We ran DFT (LDA) on BaAu2InSn [I-4m2] and found that its density of states within about 0.2 eV of the Fermi level is 0.487 states/eV per atom. When Ba2TlTaO6 [Fm-3m] is calculated with DFT-r2SCAN, the density is 8.379 g/cm³, the mean distance to the nearest neighbour is 2.208 Å, the lattice constant a is 8.431 Å and the mean distance from the Ba site to its 12 nearest neighbours is 2.983 Å. Measurements on it find a = 8.42 Å (ordered perovskite). When NaHS [P2_1/m] is calculated with DFT-HSE06 (remark: without LO-TO splitting), the top optical phonon is 2661 cm-1. When Mg3BN3 [P4/mmm] (+1% uniaxial strain along [001]) is calculated with r2SCANh, the calculated smallest direct gap is 1.598 eV, the energy relative to the unstrained cell is 0.852 meV/atom and the uniaxial stress, positive in tension is 2.759 GPa. We ran MACE-MPA-0 (machine-learned potential) on Mg2Sc3AlO8 [R-3m] and found that its lowest optical phonon at the zone centre (negative if imaginary) is 138.3 cm⁻¹. We ran DFT-r2SCAN on Lu3SeP2 [Immm] and found that its volume is 21.3 Å³/atom. We ran HISS on LaCo3Pd2 [Cmmm] (-1% uniaxial strain along [010]) and found that its volume is 17.6 Å³/atom. When W2CoRh [Pmm2] is calculated with DFT-HSE06, the calculated band gap is 0.00 eV. We ran DFT-r2SCAN on MoNi5 [P-62m] and found that its density is 9.644 g/cm³, its mean distance to the nearest neighbour is 2.489 Å, its lattice constant a is 4.363 Å, its lattice constant c is 4.068 Å and its mean distance from the Mo site to its 12 nearest neighbours is 2.523 Å. We ran WC on GeNb2SiSb2 [P-4m2] and found that its density of states within about 0.2 eV of the Fermi level is 0.218 states/eV per atom. We ran PBEsol+D3 on Mg2Cd2SSe2Te [Amm2] (remark: doubtful: it includes the strain energy of another functional's geometry) and found that its energy of formation is -0.82 eV/atom. We ran DFT-PBEsol on BaSrMgMoO6 [F-43m] (at 15 GPa) and found that its volume is 11.6 Å³/atom. When Be2Si2BiSb3 [C2] is calculated with DFT-r2SCAN, the hole mass (harmonic mean over directions) is 0.195 m_e, the highest zone-centre vibration of the computed cell is 496.7 cm⁻¹ and the energy of mixing from BeSiSb2 and BeSiBi2 in the I-42d structure is 1.175 meV/atom. We ran DFT-PBEsol on HfZr3Pd2 [P4mm] (remark: without LO-TO splitting) and found that its top optical phonon is 223 cm-1. When RuO2 [P4_2/mnm] is calculated with PET-OMat-S (machine-learned potential), the volume is 10.6 Å³/atom. Measurements on it find a volume of 10.45 Å³/atom (diffraction). We ran DFT-PBEsol on TlZnF3 [Pm-3m] and found that its lowest optical phonon at the zone centre (negative if imaginary) is 73.76 cm⁻¹, its mean electronic relative permittivity is 3.547, its mean lattice thermal conductivity at 300 K is 1.670 W/(m K), its mean lattice thermal conductivity at 300 K with a single isotope of each element is 1.675 W/(m K), its long-wavelength refractive index (mean over directions) is 1.883 and its birefringence (extraordinary less ordinary index) is 0.000.